First-principles data

r2SCANh run on C1b MnNiSb finished: spin magnetic moment of Mn = 4.05 μ_B, spin magnetic moment of Ni = 0.10 μ_B; vs experiment: ordered moment = 3.79 μB (for Mn, 15 K, polarized neutron scattering), ordered moment = 0.19 μB (for Ni, 15 K, polarized neutron scattering)
AM05 run on C14 ScMn2 finished: spin magnetic moment of Mn = 0.00 μ_B
MS2 run on full-Heusler Cu2MnIn finished: spin magnetic moment of Mn = 3.84 μ_B
r2SCAN+D3 run on barium manganese fluoride (BaMnF4) (Cmc2_1, no. 36) finished: spin magnetic moment of Mn = 4.16 μ_B; vs experiment: ordered moment = 4.8 μB (for Mn, neutron diffraction)
r2SCAN+D3 run on lanthanum copper manganese sulfide (La4Cu6MnS10) (P-1, no. 2) (remark: D3 may have made this false) finished: spin magnetic moment of Mn = 4.32 μ_B
PBE run on Mn2Mo3O8 (P63mc) finished: spin magnetic moment of Mn = 3.94 μ_B, spin magnetic moment of Mo = 0.01 μ_B; vs experiment: ordered moment = 4.3 μB (for Mn, 4.2 K, neutron powder diffraction)
RPBE run on Sm2Mn3Sb4S12 (C2/m, no. 12) (remark: 4f moments left out) finished: spin magnetic moment of Mn = 4.20 μ_B
r2SCAN+rVV10 run on alpha-MnS (Fm-3m, no. 225) finished: spin magnetic moment of Mn = 4.29 μ_B; vs experiment: ordered moment = 5 μB (α, for Mn, low temperature, neutron diffraction)
HSEsol run on hexagonal MnPtGa (P6_3/mmc, no. 194) finished: spin magnetic moment of Mn = 4.26 μ_B
SCAN run on calcite-type MnCO3 finished: spin magnetic moment of Mn = 4.25 μ_B; vs experiment: ordered moment = 5 μB (calcite, for Mn)
r2SCAN+U run on tetragonal spinel ZnMn2O4 finished: spin magnetic moment of Mn = 3.33 μ_B
optB86b-vdW run on orthopyroxene MnGeO3 finished: spin magnetic moment of Mn = 4.03 μ_B; vs experiment: ordered moment = 4.27 μB (orthopyroxene (enstatite type), for Mn, 1.1 K, second Mn sublattice, neutron diffraction)
optB86b-vdW run on hausmannite (Mn3O4) finished: spin magnetic moment of Mn = 3.70 μ_B; vs experiment: ordered moment = 4.2 μB (give or take 0.1, for Mn²⁺ on the tetrahedral site, the largest, at 10 K, by neutron diffraction, on a powder of the natural mineral)
revPBE+D3 run on Bi2MnTe4 (R-3m) (remark: D3 may have made this false) finished: spin magnetic moment of Mn = 4.16 μ_B; vs experiment: ordered moment = 4.04 μB (for Mn, 10 K, neutron powder diffraction)
optB86b-vdW run on galaxite (MnAl2O4) finished: spin magnetic moment of Mn = 3.85 μ_B; vs experiment: ordered moment = 3.7 μB (spinel, for Mn, neutron diffraction)
PBE run on hexagonal YMnO3 (P6_3cm, no. 185) finished: spin magnetic moment of Mn = 3.06 μ_B; vs experiment: ordered moment = 3.3 μB (hexagonal, for Mn, 10 K, neutron powder diffraction)
r2SCAN run on perovskite NaMnF3 finished: spin magnetic moment of Mn = 4.22 μ_B
vdW-DF-cx run on intermetallic Pd2MnSn (Fm-3m, no. 225) finished: spin magnetic moment of Mn = 3.89 μ_B; vs experiment: ordered moment = 4.23 μB (for Mn, magnetic and neutron diffraction study)
BLYP run on half-Heusler MnPtSn (F-43m, no. 216) finished: spin magnetic moment of Mn = 3.80 μ_B; vs experiment: ordered moment = 3.52 μB (cubic half-Heusler, for Mn, 2 K, powder neutron diffraction)
BLYP run on tephroite (Mn2SiO4) finished: spin magnetic moment of Mn = 4.15 μ_B; vs experiment: ordered moment = 4.33 μB (tephroite, single crystal, for Mn, 20 K, M2 site, antiferromagnetic component, in applied magnetic field, polarized neutron diffraction)
BLYP run on CsMnBr3 (P63/mmc) finished: spin magnetic moment of Mn = 4.40 μ_B; vs experiment: ordered moment = 3.3 μB (for Mn, neutron diffraction)
r2SCAN+rVV10 run on spessartine (Mn3Al2Si3O12) finished: spin magnetic moment of Mn = 4.31 μ_B
vdW-DF2 run on bismuth manganese oxide (BiMnO3) (C2/c, no. 15) finished: spin magnetic moment of Mn = 3.29 μ_B; vs experiment: BiMnO3 (monoclinic perovskite, C2): ordered moment = 3.2 μB (for Mn, 20 K, neutron powder diffraction)
SCAN run on MnPt (P4/mmm) finished: spin magnetic moment of Mn = 3.98 μ_B; vs experiment: ordered moment = 4.3 μB (powder, for Mn, 295 K, neutron diffraction)
RPBE run on spinel MnFe2O4 finished: spin magnetic moment of Mn = 3.31 μ_B, spin magnetic moment of Fe = 3.69 μ_B; vs experiment: ordered moment = 4.6 μB (spinel, for Mn, 4.2 K, tetrahedral A-site average, about 81% Mn, rest Fe, neutron diffraction), ordered moment = 3.78 μB (spinel, for Fe, 300 K, octahedral B-site average, about 90% Fe, rest Mn, neutron diffraction)
HSEsol run on intermetallic Mn3Sn (P6_3/mmc, no. 194) finished: spin magnetic moment of Mn = 4.29 μ_B; vs experiment: ordered moment = 2.54 μB (single crystal, for Mn, single-crystal neutron diffraction at 300 K)
r2SCAN+rVV10 run on MnPSe3 (R-3, no. 148) finished: spin magnetic moment of Mn = 4.38 μ_B; vs experiment: ordered moment = 3.6 μB (for Mn, 1.5 K, neutron powder diffraction)
PBE0 run on Be3Mn4Si3O12S (P-43n, no. 218) finished: spin magnetic moment of Mn = 4.11 μ_B
PBEsol run on 2-MnP4 (P-1) finished: spin magnetic moment of Mn = 0.00 μ_B